A15 Mo₃Si (Pm3̄n, cubic) by HSEsol => a 4.829 Å; vs lab value: a = 4.89 Å
α-IrNa₂O₃ by revPBE+D3 => atomic volume 11.3 A^3/atom
LiNiPO4 (Pnma) by BLYP => spin moment per Ni atom 1.57 μB; vs lab value: ordered moment 2.2 μB (olivine, for Ni)
FeBiBa₂S₅ (Pnma, orthorhombic) by r²SCAN+rVV10 => atomic volume 26.4 A^3/atom; vs lab value: volume 26.52 Å³/atom (293 K, diffraction)